Simulation summary

Compound; Space group; System; Theory; Remark; Result; experiment
Ba5Co4MnO14; P21; -; r2SCAN+U; -; "shear modulus 54 GPa; Young's modulus 140 GPa"; -
CuCdGaS3; Cm; -; the study of doping limits (r2SCAN, against HSE06's band edges); -; "n-type doping limit below the CBM 0.14 eV; p-type doping limit relative to the valence band maximum -0.07 eV; larger of the doping-limit offsets EC − E_lim(n) and E_lim(p) − EV 0.14 eV"; -
InAsTe3; R3m; -; DFT-HSE06; -; calculated Eg (direct) 0.92 eV; -
rock-salt YAs; Fm-3m; -; DFT-r2SCAN; -; "shear modulus 57 GPa; Young's modulus 140 GPa"; -
K2Pb2O3; I213; (100) surface; r2SCAN+rVV10; -; specific surface energy 0.60 J m-2; -
ordered Mg0.75Hg0.25Te; I-42m; -; r2SCAN+rVV10; -; "crystal density 4.81 g/cm3; energy above the lowest-energy combination of other phases 10 meV/atom; cohesive energy per atom 2.81 eV atom⁻¹"; -
(21-31)-oriented La2Pt7In12 surface; P-6; -; RPBE; -; "DFT-RPBE adsorption energy E_ads of C 3.13 eV; CH3 adsorption energy (RPBE) 0.56 eV; RPBE adsorption energy of C relative to that of CH3 2.57 eV"; -
(-211)-oriented Hg7In32TcSe24 surface; P1; -; r2SCAN+rVV10; perhaps lowered by a distortion; specific surface energy 0.46 J m-2; -
BaCdAl4O8; P-31m; -; DFT-HSE06; -; formation energy -2.85 eV atom⁻¹; -
NaSn3Se6; C2/m; neutral Se vacancy defect (Vac_Se); DFT-r2SCAN; -; total magnetic moment change ΔM upon vacancy formation 0.00 Bohr magnetons; -
Ta4N5; I4/m; -; DFT-r2SCAN; -; "elongation of the equilibrium morphology 1; flatness of the Wulff construction 1.02; area fraction of the dominant facet family in the Wulff shape 60 %; ⟨γ⟩_Wulff 1.595 J m-2; formation energy at a particle size of 5 nm -1.108 eV atom⁻¹; sphericity Ψ of the equilibrium particle shape 0.83"; -
PrOS; Cmce; -; DFT-r2SCAN; -; "crystal density 5.50 g/cm3; energy above the lowest-energy combination of other phases 7 meV/atom"; -
Ba2CaPd3O6; Fmmm; -; DFT-r2SCAN; -; mean atomic volume 15.8 Å³ per atom; volume = 15.55 Å³/atom (diffraction)
Cu2O; Pn-3m; -; an optimally tuned hybrid with spin-orbit coupling; -; calculated band-gap energy 2.12 eV; band gap = 2.2 eV (cuprite)
KBa4Sb3O; I4/mcm; -; r2SCAN+rVV10; -; "crystal density 4.98 g/cm3; energy above the lowest-energy combination of other phases -42 meV/atom; cohesive energy per atom 3.92 eV atom⁻¹"; -
(112)-oriented TaMn3Pt12 surface; P4/mmm; -; DFT-r2SCAN; -; specific surface energy 2.11 J m-2; -
Ag3Mn(IO3)6; P-1; -; DFT-HSE06; -; calculated Eg (direct) 2.49 eV; -
(010)-oriented ordered CdTe0.8S0.2 surface; Imm2; -; r2SCAN+rVV10; -; specific surface energy 0.37 J m-2; -
Hf3GaN; Cmcm; -; DFT-r2SCAN; -; compression modulus 170 GPa; -
CaZnSe2; P-4m2; -; DFT-HSE06; -; calculated band-gap energy 2.56 eV; -
Cs12Hg11GeSb12Se36; Cm; -; DFT-HSE06; -; formation energy -0.60 eV atom⁻¹; -
Mg7Zn56GeO64; Cm; -; DFT-HSE06; -; calculated band-gap energy 0.00 eV; -
Hf2AuN; P63/mmc; interstitial Cl; DFT-r2SCAN; -; "effective volume of one added chlorine atom 19.6 Å³; total magnetic moment of the cell with one extra Cl atom relative to the pristine cell 0.00 Bohr magnetons"; -
YCrO4; I4_1/amd; -; DFT-HSE06; -; calculated band-gap energy 2.00 eV; -
Hf4CuN2; Cmcm; neutral N vacancy defect (Vac_N), N-rich; DFT-r2SCAN; -; defect formation enthalpy ΔHf 4.35 eV; -
(31-1)-oriented Cd2Mn3O8 surface; C2/m; on: anion; DFT-r2SCAN; -; anion-site hydrogen adsorption energy ΔE_ads -1.17 eV; -
(100)-oriented TaRh surface; P4/mmm; -; DFT-r2SCAN; -; work function 4.14 eV; -
BaAg2SnS4; P3_121; -; DFT-r2SCAN; -; mean atomic volume 26.1 Å³ per atom; BaAg2SnS4 (I222): volume = 24.78 Å³/atom (diffraction)
Ti2N2F; I4/mmm; -; DFT-r2SCAN; -; calculated band-gap energy 0.00 eV; -
GaPSe2S2; P2_1/c; -; DFT-HSE06; -; "calculated Eg (direct) 2.59 eV; bandgap calculated with spin–orbit coupling (SOC) 2.54 eV"; -
BiIn7Si8O28; C2; -; DD-RSH-CAM with spin-orbit coupling; -; calculated band-gap energy 5.67 eV; -
Mg2Ga2Se5; P-3m1; -; DFT-HSE06; -; calculated Eg (direct) 1.38 eV; -